At the r2SCAN+rVV10 level, Sr2CaO3 (space group C2/m) shows a crystal density of 4.60 g/cm3, a signed distance to the hull of all other phases (positive above) of 26 meV atom⁻¹ and an atomization energy per atom of 5.54 eV per atom.

At the HSE06 level, MgZnGeSeBrCl3 (space group Pm) shows a computed band gap of 2.9 eV.

According to HSE06, 6H-Ba3DyRu2O9 (remark: 4f levels left out) has a computed band gap of 1.6 eV.

At the r2SCAN level, RhTaO4 (space group Cmmm) shows a cell volume per atom of 11 Å^3/atom.

According to PBEsol, MgAl2Si10O24 (space group P1) has a bulk modulus K of 39 GPa.

At the r2SCAN level, PtGaGe (space group F-43m) shows a net magnetization of 0.0 μ_B/atom.

At the r2SCAN level, Ni6PtGa (space group Fm-3m) shows a crystal density of 11.13 g/cm3, a signed distance to the hull of all other phases (positive above) of 16 meV atom⁻¹, an atomization energy per atom of 4.71 eV per atom and a density of states at the Fermi level of 0.64 per eV per atom.

At the r2SCAN level, Y4Zr3Nb4C8 (space group C2/m) shows a bulk modulus K of 126 GPa.

At the r2SCAN level, Sc6Ni13Pt3Si7 (space group R3m) shows a formation energy of -0.8 eV per atom.

At the RPBE level, the ordered LaGe0.5Si1.5(112) surface (space group Imm2) shows an energy of nitrogen adsorption with the revised Perdew–Burke–Ernzerhof (RPBE) functional of -0.68 eV.

According to HSE06, Cu2Te2Se (space group P-1) has a computed band gap of 0.0 eV.

According to HSE06 (on a learned potential's structures, which DFT didn't relax again where its forces were small, with any size correction from that potential's own relaxations, and in HSE06's lattice), lithium iron(III) oxide (space group P6_3mc) (ion: Li, by: vacancy, directions: 1) has a Li vacancy migration barrier along the lowest-energy path (HSE06) of 0.19 eV.

At the r2SCAN level, RbSr2GdSn12O16 (space group P3) shows a cell volume per atom of 19 Å^3/atom.

According to HSEsol, La6Sc4Ga3Al2BO24 (space group I-4) has a computed lowest direct bandgap of 4.62 eV, a computed band gap with SOC of 4.61 eV, a crystal density of 5.56 g/cm3 and a signed distance to the hull of all other phases (positive above) of 55 meV atom⁻¹.

According to r2SCAN, the NaGaGeO4(3-1-21) surface (space group R3) (remark: perhaps lowered by a distortion) has a surface energy σ of 1.2 J/m².

According to HSE06, Cu5AuGa2Al4O12 (space group P2/m) has a computed lowest direct bandgap of 2.87 eV.

According to r2SCAN, NiIr2Zn2GeSb (space group P4/nmm) has a crystal density of 10.67 g/cm3, a signed distance to the hull of all other phases (positive above) of 198 meV atom⁻¹, an atomization energy per atom of 4.17 eV per atom and a density of states at the Fermi level of 0.30 per eV per atom.

At the HSE06 level, Ba2La3Ti3NbO15 (space group P3c1) shows a formation energy of -3.3 eV per atom.

According to r2SCAN, Mg3ZnS4 (space group Pmn21) has a formation energy of -1.5 eV per atom.

At the GW (G₀W₀@r2SCAN) level, rock-salt SrS (space group Fm-3m) (start: r²SCAN) shows a computed band gap of 4.4 eV. In the lab, it shows a band gap of 4.1 eV.

According to r2SCAN, the LiNiGe(10-13) surface (space group P6_3/mmc) (spin polarization neglected) (remark: perhaps lowered by a distortion) has a surface energy σ of 0.8 J/m².

At the r2SCAN level, BiHf4Zr3O16 (space group P1) shows a crystal density of 8.70 g/cm3, a signed distance to the hull of all other phases (positive above) of 48 meV atom⁻¹ and an atomization energy per atom of 7.15 eV per atom.

According to r2SCAN+rVV10, CaBi2S4 (space group R-3m) has a crystal density of 5.48 g/cm3, a signed distance to the hull of all other phases (positive above) of 37 meV atom⁻¹ and an atomization energy per atom of 3.78 eV per atom.

According to the study of a defect (r2SCAN, against HSE06's band edges), the point defect H_i in betaII-lithium orthovanadate has a defect formation energy E_f (EF at midgap, most favorable chemical potentials) of 0.85 eV.